Computed values

compound, symmetry, system, functional, remark, highest phonon wavenumber at q = 0 (without LO–TO splitting) [cm⁻¹], expt.
monoclinic carbon tetrafluoride, "C2/c, #15", at 2 GPa, HSE06+D3, without LO-TO splitting, 1347, -
rhombohedral Cs3K3Sb2, "R-3m, #166", -, MACE-MPA-0 (machine-learned potential), without LO-TO splitting, 158, -
Ba2LuRuO6, P4/mmm, -, SevenNet-l3i5 (machine-learned potential), without LO-TO splitting, 607, -
Cd4Hg2SeTe5, Cm, -, PET-OMat-S (machine-learned potential), without LO-TO splitting, 161, -
monoclinic BeMg2Te2Se, "Cm, #8", -, PET-MAD-S 1.6 (machine-learned potential), without LO-TO splitting, 475, -
tetragonal Ni8Li3ZnGe4, "I4/mmm, #139", -, PBEsol, without LO-TO splitting, 508, -
tetragonal zirconium germanate, "I4_1/amd, #141", -, r²SCAN, without LO-TO splitting, 909, "ZrGeO4 (I41/a): highest zone-centre phonon 802 cm⁻¹ (powder, Raman spectroscopy)"
tetragonal Co2NiPd, "P4/nmm, #129", -, EAM (force field), without LO-TO splitting, 303, -
rhombohedral Cd3Hg2SSe4, "R3m, #160", -, Stillinger-Weber (force field), without LO-TO splitting, 357, -
tetragonal PtCo2Ge2, "P4/mbm, #127", -, MACE-MPA-0 (machine-learned potential), without LO-TO splitting, 246, -
tetragonal Cu5SnSi, "P4/mmm, #123", -, PET-OMat-S (machine-learned potential), without LO-TO splitting, 338, -
monoclinic HfTi3S8, "C2/m, #12", -, GFN1-xTB (tight binding), without LO-TO splitting, 363, -
tetragonal Pt10AlGaAs2, "I4/mmm, #139", -, HSE06, without LO-TO splitting, 250, -
InScB2N4, I-42m, -, MACE-MPA-0 (machine-learned potential), without LO-TO splitting, 788, -
Pb2Cd2S3Te, Amm2, -, PET-MAD-S 1.6 (machine-learned potential), without LO-TO splitting, 266, -
MnV2B4, Immm, -, MACE-MPA-0 (machine-learned potential), without LO-TO splitting, 784, -